Compound & Space group & System & Method & Result & expt. \\
\hline
Lu-Cu-In compound LuCu$_{2}$In & Fm-3m & fixed LuAu$_{2}$In cell & r²SCAN & mean nearest-neighbour distance 2.972 angstrom; ⟨d$_{NN}$⟩ (Cu site, 8-fold coordination) 2.972 angstrom & - \\
quartz (silicon(IV) oxide) & P3$_{2}$21 & biaxial ε$_{∥}$ = -1%, (0001) plane & SCAN+rVV10 & average volume per atom 12 Å³ per atom & unstrained SiO2 (P3121): volume = 12.58 Å³/atom (diffraction) \\
InGaAlSb$_{3}$ (indium gallium aluminum antimonide) & C222$_{1}$ & - & PBEsol & bulk elastic modulus 49 GPa & - \\
Al$_{4}$N$_{3}$As & Cm & - & r²SCAN & ⟨d$_{NN}$⟩ (As site, 4-fold coordination) 2.261 angstrom & - \\